BaLa2ZnO5 in I4/mcm by r2SCAN+D4 -> length of lattice vector a 6.886 angstrom, cell length c 11.558 angstrom; vs experiment: a = 6.909, c = 11.591 Å (diffraction)
CsCl-type LaAg in Pm-3m by vdW-DF3-opt2 -> elastic stiffness constant C33 67.7 GPa, elastic stiffness constant C44 23.4 GPa, elastic stiffness constant C66 23.4 GPa; vs experiment: C44 20.9 GPa (270 K, elastic constant measurement)